Simulation summary

According to DFT-HSE06, TeO2F2 in P2_1/c, No. 14 has a calculated band gap of 4.10 eV. According to DFT-HSE06, Na4CdOF4 in I4/mmm, No. 139 has a calculated band gap of 2.17 eV. At the r2SCAN+rVV10 level, Ru2IrO7 in C2/c shows a calculated band gap of 0.00 eV. At the DFT-HSE06 level, Zn7Be7Se10S4 in P3, No. 143 shows a calculated band gap of 3.81 eV. According to HSE06+D3, Ag3CuTeSe in I2_13, No. 199 has a calculated band gap of 0.91 eV. According to DD-r2SCANH, B1 beryllium oxide has a calculated band gap of 12.17 eV. In the lab, BeO (wurtzite, P63mc) shows a band gap of 10.6 eV. According to DFT-r2SCAN, the Hf-Ir-Be compound HfIrBe4 in F-43m, No. 216 has a calculated band gap of 0.00 eV. At the DFT-r2SCAN level, the Ca-Cu-In compound Ca2CuIn in Pmmn, No. 59 shows a calculated band gap of 0.00 eV. At the r2SCAN+U+rVV10 level, the cobalt tin oxide CoSnO4 in P2/c, No. 13 shows a calculated band gap of 0.89 eV. At the DFT-r2SCAN level, Ba4CuInBi4 in Cm (remark: without spin-orbit coupling) shows a calculated band gap of 0.08 eV. According to DFT-r2SCAN, the strontium germanide Sr6Ge in P2_1/c, No. 14 has a calculated band gap of 0.00 eV. At the DFT-HSE06 level, BaAu2(AsO4)2 in P-1, No. 2 shows a calculated band gap of 2.53 eV. At the DFT-r2SCAN level, BaLaSbO5 in P21/c shows a calculated band gap of 3.96 eV. At the r2SCAN+rVV10 level, Pt2SnSe2 in P63/mmc (no spin) shows a calculated band gap of 0.00 eV. According to r2SCAN+rVV10, NbCuSiSb in Cmcm, No. 63 has a calculated band gap of 0.00 eV. At the DFT-HSE06 level, manganese(III) oxychloride in P2_1/m, No. 11 shows a calculated band gap of 2.31 eV. According to r2SCAN+rVV10, the titanium platinum phosphide Ti3PtP2 in Pnma, No. 62 has a calculated band gap of 0.00 eV. According to r2SCAN+U, the barium manganese chromium oxide BaMnCrO6 in P2_1/c, No. 14 has a calculated band gap of 2.11 eV. At the r2SCAN+rVV10 level, the dysprosium palladium antimonide Dy2Pd3Sb4 in P4bm, No. 100 (no spin) (remark: 4f levels left out) shows a calculated band gap of 0.00 eV. At the r2SCAN+U level, the potassium nickel aluminum oxide K2NiAlO4 in I-4, No. 82 shows a calculated band gap of 1.97 eV. According to DFT-HSE06, barium zirconium borate in R-3c, No. 167 has a calculated band gap of 6.03 eV. At the DFT-HSE06 level, AgBiTeSe in Pnma, No. 62 shows a calculated band gap of 1.25 eV. According to DFT-HSE06, the potassium iron telluride K4FeTe3 in P2_1/m, No. 11 has a calculated band gap of 2.86 eV. At the DFT-r2SCAN level, the Zr-Cr-Ag compound Zr2CrAg in P4/nmm, No. 129 shows a calculated band gap of 0.00 eV.